monoclinic HfO2 in P21/c / HSE / computed smallest direct gap: 5.733 eV; vs experiment: smallest direct gap = 5.61 eV (monoclinic, powder, 300 K, diffuse reflectance)
R8 Ge in R-3, -2.25% biaxial strain in (11-20), no Poisson relaxation / GGA-PBEsol / density of states within about 0.2 eV of the Fermi level: 0.127 states/eV per atom / energy relative to the unstrained cell: 10.71 meV/atom / mean in-plane stress, positive in tension: -3.839 GPa
GaAl3N4 in Pm / MACE-MPA-0 (machine-learned potential) / formation energy: -1.23 eV per atom
PbO in Pmn21, (010) in-plane biaxial strain of +1.5% / LDA / computed band gap: 1.66 eV; vs experiment: PbO (P4/nmm): band gap = 1.94 eV (an indirect gap, at 300 K, by optical absorption, on a single crystal)
layered perovskite Li2SrTa2O7 in I4/mmm / GGA-PBE / electron effective mass: 0.43 electron masses
SiO2 in Fddd, under uniaxial strain of +1% in the [100] direction / GGA-PBE / hole mass (harmonic mean over directions): 2.323 m_e / energy relative to the unstrained cell: 0.521 meV/atom / uniaxial stress, positive in tension: 1.084 GPa
rock-salt SnS in Fm-3m / AM05 (remark: doubtful; without LO-TO splitting) / highest zone-center phonon: 59 cm⁻¹
Zn2PdAl in F-43m / r²SCAN / computed band gap: 0.00 eV